Within BLYP, a (100) slab of WNiAl (space group Cmmm, No. 65) (8.1 Å thick) is found to have an E_vac − EF of 4.12 eV. RuCo2NiRh2Al6 (space group Pmm2, No. 25) was studied in BLYP (remark: doubtful: it includes the strain energy of another functional's geometry), where its ΔHf equals -0.76 eV/atom. Within HSE, a (010) slab of LaCo2Zn5 (space group Immm, No. 71) (7.2 Å thick) (remark: doubtful) is found to have a mean density of states in a window of roughly ±0.2 eV centred on EF of 0.369 states/eV per atom. Zn3Sn2O7 (space group Cmc21, No. 36) was studied in HSE, where its a-axis length equals 18.79 Å, its b equals 5.331 Å and its unit-cell parameter c equals 5.312 Å. The Si_Ga defect in LaRu2Ga3 (space group P6/mmm, No. 191) (on 1 of 18 sublattice sites) was studied in HSE, where its energy of substitution equals -0.48 eV. Within vdW-DF2, BaNb2O6 (space group Pbam, No. 55) is found to have a calculated largest spacing between adjacent energy levels near the Fermi level of 2.790 eV and a calculated HOMO-LUMO gap of 2.790 eV. Measurements on BaNb2O6 (C2221) find a band gap of 3.77 eV (powder, diffuse reflectance). Within GGA-PBEsol, In3GaSb3As (space group Pm) (remark: doubtful: the gap is so narrow that the bands may be crossed or inverted) is found to have a calculated E_gap of 0.06 eV. Within WC, Fe2O3 (space group R-3c, No. 167) is found to have a mean density of states in a window of roughly ±0.2 eV centred on EF of 0.771 states/eV per atom, a spin polarization P close to the Fermi level of -99.57 % and a highest spin magnetic moment among all atomic sites of 0.886 μ_B. Experiment gives Fe2O3 (α, corundum, R-3c) an ordered moment of 5 μB (for Fe, approximate, neutron diffraction). Within r²SCAN, the Y_Mg defect (12-fold site) in MgB7 (space group Imma, No. 74) (on 1 of 4 sublattice sites) is found to have an energy of substitution of 1.18 eV. Within HSE, TiMo3Se5Te3 (space group P1, No. 1) is found to have a mean density of states in a window of roughly ±0.4 eV centred on EF of 0.259 states/eV per atom. Within r²SCAN, a neutral Ni-on-Ge antisite (10-fold site) in Ni7Ge4 (space group P-6m2) (33-atom cell) is found to have an average outward movement of the atoms coordinating the defect site of -0.077 Å and a largest displacement magnitude among host-lattice atoms of 1.150 Å. BaTlSb (space group P63mc, No. 186) was studied in r²SCAN, where its directionally averaged hole effective mass (harmonic mean) equals 0.466 m0.